{"compound": "HfTaVSi6", "space_group": "P2", "method": "BEEF-vdW", "formation energy [eV/atom]": -0.43}
{"compound": "CdGeTeO6", "space_group": "P312", "method": "DD-RSH-CAM", "calculated smallest direct gap [eV]": 5.978}
{"compound": "CdZnAt4", "space_group": "No. 17", "system": "2 + 2 superlattice", "method": "r2SCAN", "density [g/cm³]": 6.359, "mean distance to the nearest neighbour [Å]": 2.785, "lattice constant a [Å]": 6.602, "lattice constant b [Å]": 12.25, "lattice constant c [Å]": 6.571, "mean distance from Zn to its 4 nearest neighbours [Å]": 2.728}
{"compound": "ZnC2N2S2", "space_group": "No. 12", "method": "LDA", "lowest optical phonon at the zone centre (negative if imaginary) [cm⁻¹]": -50.32}
{"compound": "Zn3PbSSe3", "space_group": "No. 8", "system": "on the lattice of HgZn3SSe3", "method": "r2SCAN50+SOC", "calculated band gap [eV]": 3.14}
{"compound": "Hf2Ge", "space_group": "No. 140", "system": "+1% uniaxial strain along [110]", "method": "r2SCAN+SOC", "volume [Å³/atom]": 19.3}
{"compound": "V2SSe2Te", "space_group": "No. 156", "method": "LDA", "magnetic moment [μB/atom]": 0.00}
{"compound": "Cd2Pb4Se3STe2", "space_group": "No. 8", "method": "r2SCAN", "hole mass (harmonic mean over directions) [m_e]": 0.502, "highest zone-centre vibration of the computed cell [cm⁻¹]": 182.2, "energy of mixing from Pb2CdSe2Te and Pb2CdS2Te in the P3m1 structure [meV/atom]": 3.604}
{"compound": "Cs2TeF4Cl2", "space_group": "No. 139", "method": "PBEsol", "calculated smallest direct gap [eV]": 3.239}
{"compound": "trigonal Y2O2S", "method": "PBEsol", "lowest optical phonon at the zone centre (negative if imaginary) [cm⁻¹]": 141.1}
{"compound": "2H-AlCuO2", "space_group": "No. 194", "system": "+1.6% biaxial strain in the (10-10) plane", "method": "MGGAC", "calculated smallest direct gap [eV]": 2.757}
{"compound": "B5PAsSb3", "space_group": "R3m", "system": "+0.75% biaxial strain in the (10-10) plane", "method": "r2SCAN", "lowest optical phonon at the zone centre (negative if imaginary) [cm⁻¹]": 72.13}
{"compound": "Fe2CoPd2Ni", "space_group": "P4mm", "method": "HSE06", "magnetic moment [μB/atom]": 1.68}
{"compound": "W2AlTa", "space_group": "No. 225", "method": "r2SCAN", "density [g/cm³]": 14.86, "mean distance to the nearest neighbour [Å]": 2.754, "lattice constant a [Å]": 6.360, "mean distance from the Al site to its 8 nearest neighbours [Å]": 2.754}
{"compound": "CaSrSi4", "space_group": "No. 164", "method": "r2SCAN", "resistivity from phonons at 300 K (in the basal plane) [μΩ cm]": 21.08, "resistivity from phonons at 300 K (along c) [μΩ cm]": 34.70, "electron-phonon coupling constant λ": 0.200, "electrons' mean free path at 300 K [nm]": 18.16}
{"compound": "Mo7Cu", "space_group": "P4/mmm", "system": "on the lattice of Mo7Ag", "method": "mBEEF", "density of states within about 0.2 eV of the Fermi level [states/eV per atom]": 0.915}
{"compound": "Sn3Se4Te2", "space_group": "No. 12", "method": "optB88-vdW", "volume [Å³/atom]": 30.0}
{"compound": "InZrSc2", "space_group": "No. 47", "method": "PET-OMat-S (machine-learned potential)", "remark": "without LO-TO splitting", "highest zone-center phonon [cm-1]": 204}
{"compound": "fluorite-type SrCl2", "space_group": "No. 225", "method": "evGW0@r2SCAN", "calculated band gap [eV]": 8.21, "measured": "band gap = 7.5 eV"}
{"compound": "BaIr2As2", "space_group": "I4/mmm", "method": "r2SCAN", "density of states within about 0.4 eV of the Fermi level [states/eV per atom]": 0.460}
{"compound": "B3As2Sb", "space_group": "No. 119", "system": "-2% biaxial strain in the (001) plane", "method": "evGW0@r2SCAN", "calculated smallest direct gap [eV]": 1.719}
{"compound": "alpha′-Ga2S3", "space_group": "No. 9", "method": "PET-OMat-S (machine-learned potential)", "remark": "without LO-TO splitting", "highest zone-center phonon [cm-1]": 387, "measured": "highest zone-centre phonon = 411 cm⁻¹ (powder, infrared spectroscopy)"}
{"compound": "Al2ZnCu2Se5", "space_group": "No. 8", "method": "r2SCAN", "electron effective mass [m_e]": 0.15}
{"compound": "CdMgO2", "space_group": "No. 160", "method": "LDA", "remark": "doubtful", "static dielectric constant": 8.3}
{"compound": "Pt3ZrSc2", "space_group": "No. 71", "method": "PBEsol", "lowest optical phonon at the zone centre (negative if imaginary) [cm⁻¹]": 66.26}
{"compound": "Al7AgCa2", "space_group": "No. 99", "method": "PBEsol", "volume [Å³/atom]": 20.3}
{"compound": "HfTa2VC2", "space_group": "Pm", "method": "HSE06", "density of states within about 0.2 eV of the Fermi level [states/eV per atom]": 0.425}
{"compound": "MnP-type PdSi", "space_group": "Pnma", "system": "-1% biaxial strain in the (001) plane", "method": "TM", "volume [Å³/atom]": 14.3, "measured": "unstrained PdSi (Pnma): volume = 14.65 Å³/atom (diffraction)"}
{"compound": "In4V2Hf", "space_group": "No. 139", "method": "HSE06", "density of states within about 0.2 eV of the Fermi level [states/eV per atom]": 0.359}
{"compound": "Au2Cu2In", "space_group": "C2/m", "method": "r2SCAN", "formation energy [eV/atom]": -0.08}
{"compound": "CuTaHf", "space_group": "No. 107", "method": "PET-MAD-S 1.6 (machine-learned potential)", "lowest optical phonon at the zone centre (negative if imaginary) [cm⁻¹]": 123.2}
{"compound": "MgSrS2", "space_group": "No. 123", "method": "PBEsol", "bulk modulus [GPa]": 61}